ordered Si0.5Ge0.5 (space group P6_3/mmc, hexagonal)
functional: revPBE
near-Fermi-level density of states (DOS, window half-width ≈ 0.2 eV): 0.361 states/eV per atom
mean Fermi velocity ⟨vF⟩: 11.22 10⁵ m/s

magnesite (MgCO3) (space group R-3c), +3.6% uniaxial strain along [11-20], other dimensions held
functional: GGA-PBE
static dielectric constant: 7.9
observed: unstrained MgCO3 (R-3c): static permittivity = 8.1 (291 K, at 200 kHz)

ZnSn5O6 (space group P4mm, tetragonal)
functional: vdW-DF-C09
V/N: 17.0 Å³/atom

SrCaZr2O6 (space group P4/mmm)
functional: PBE+U
V/N: 14.3 Å³/atom

ordered ZrGe0.5Si0.5O4 (space group I-4, tetragonal)
functional: GGA-PBE
V/N: 10.4 Å³/atom

Ag2Hg (space group P-6m2, hexagonal)
functional: GGA-PBE
heat of formation: 0.08 eV/atom

zinc-blende CdS (space group F-43m), +1% uniaxial strain along [001]
functional: GGA-PBEsol
density: 4.829 g/cm3
average distance from each atom to its closest neighbor: 2.527 Å
shortest Cd nearest-neighbour distance: 2.527 Å
longest Cd bond length in the first coordination shell: 2.527 Å
mean ε_trans: -0.422 %
observed: unstrained CdS (cubic, F-43m): density = 4.82 g/cm³

ordered Sc0.75In0.125Al0.125N (space group P-42m, tetragonal)
functional: DFT-LDA
computed direct gap Eg,dir: 2.139 eV

SiO2 (space group Ama2, orthorhombic), +2% biaxial strain in the (100) plane, other dimensions held
functional: DFT-LDA
remark: doubtful
hole effective mass (harmonic mean over directions): 3.467 mₑ

cubic perovskite YAlO3
functional: PBEsol0
computed E_gap: 5.02 eV

rutile PtO2
functional: GGA-PBE
remark: doubtful: it includes the strain energy of another functional's geometry
heat of formation: -0.43 eV/atom
observed: PtO2 (phase not stated): formation enthalpy = -133.3 kJ/mol

ordered Cs0.5Na0.5F (space group R-3m, rhombohedral)
functional: GGA-PBEsol
V/N: 18.8 Å³/atom

ordered Mg0.5Cd0.5Se0.75Te0.25 (space group P3m1, trigonal), +2.4% biaxial strain in the (0001) plane
functional: GGA-PBE
out-of-plane strain ε⊥ for the (0001) orientation: -1.998 %

ordered GeHf0.5Zr0.5O3 (space group P4/mmm, tetragonal)
functional: MACE-MPA-0 (machine-learned potential)
remark: without LO-TO splitting
maximum zone-center phonon frequency (no LO-TO splitting): 795 cm⁻¹

W5Mo2N7 (space group P-6m2, hexagonal), at 4 GPa
functional: r2SCAN meta-GGA
near-Fermi-level density of states (DOS, window half-width ≈ 0.4 eV): 0.507 states/eV per atom

Ge2Al2Se5 (space group P-3m1, trigonal)
functional: rev-vdW-DF2
V/N: 22.0 Å³/atom

Cs2O (space group Pnnm, orthorhombic)
functional: r2SCAN meta-GGA
heat of formation: -1.06 eV/atom
observed: Cs2O (hexagonal, R-3m): formation enthalpy = -346 kJ/mol (298 K)

rock-salt TiC, +1% uniaxial strain along [001]
functional: GGA-PBEsol
V/N: 10.0 Å³/atom
observed: unstrained TiC (Fm-3m): volume = 10.13 Å³/atom (diffraction)

ordered In0.75Ga0.25S (space group P3m1, trigonal)
functional: PBE+D3(BJ)
V/N: 24.9 Å³/atom

CrZrCN (space group R3m)
functional: r2SCAN+rVV10
remark: not the ground state
computed E_gap: 0.00 eV

ordered WS1.5Se0.5 (space group P3m1, trigonal), +3% uniaxial strain along [11-20], other dimensions held
functional: PBE+D3(BJ)
hole effective mass (harmonic mean over directions): 0.635 mₑ
elastic strain energy: 10.96 meV per atom
uniaxial stress (tension positive): 6.389 GPa

CaMgSi (space group Pnma, orthorhombic), +1.6% uniaxial strain along [001]
functional: GGA-PBE
V/N: 23.1 Å³/atom
observed: unstrained CaMgSi (Pnma): volume = 22.68 Å³/atom (100 K, diffraction)

Bi2Te2Se (space group R-3m)
functional: GFN1-xTB (tight binding)
lowest zone-center optical phonon frequency (negative if imaginary): 41.78 cm⁻¹

moschelite (HgI) (space group I4/mmm, tetragonal), at 3 GPa
functional: LDA (VWN)
average electron effective mass: 0.15 mₑ